First-principles data

trigonal Mn4NBr5 in P-3m1 / r²SCAN+U+rVV10 / theoretical Eg^dir 0.92 eV
Li2ThF6 in P321 / HSE / theoretical Eg^dir 9.33 eV
delafossite silver cobalt oxide in R-3m / HSE / theoretical Eg^dir 3.51 eV
rhombohedral Cs5I4Br in R-3m / HSE / theoretical Eg^dir 5.11 eV
hexagonal BiHg3Se4Cl in P63mc / HSE / theoretical Eg^dir 2.11 eV
tetragonal Li2CuGaAs2 in I-42d / HSE / theoretical Eg^dir 1.01 eV
rhombohedral ZnGaZrN3 in R3m / r²SCAN / theoretical Eg^dir 2.51 eV
monoclinic CaNiCr2O6 in C2/c / GGA-PBE / theoretical Eg^dir 0.20 eV
Cs5InSn3 in P21/m / HSE / theoretical Eg^dir 0.78 eV
LaCeFe2O6 in Pmc21 / HSE / theoretical Eg^dir 2.33 eV / crystal density 6.71 g cm⁻³
hexagonal boron nitride in P63/mmc / r²SCAN / theoretical Eg^dir 5.31 eV; vs expt.: BN (hexagonal (layered), P63/mmc): smallest direct gap 6.42 eV (film, 300 K, photocurrent excitation spectroscopy)
cubic HgSc2Se4 in Fd-3m / r²SCAN+rVV10 / theoretical Eg^dir 0.07 eV
monoclinic RbFe2Cl2F5 in P21/m / HSE / theoretical Eg^dir 4.01 eV
monoclinic Na2Mg(N3)4 in P2/m / HSE / theoretical Eg^dir 4.98 eV
orthorhombic chromium sulfide chloride in Pbcm / r²SCAN+rVV10 / theoretical Eg^dir 0.88 eV
AgVO3 in Cmmm / GGA-PBE / theoretical Eg^dir 1.89 eV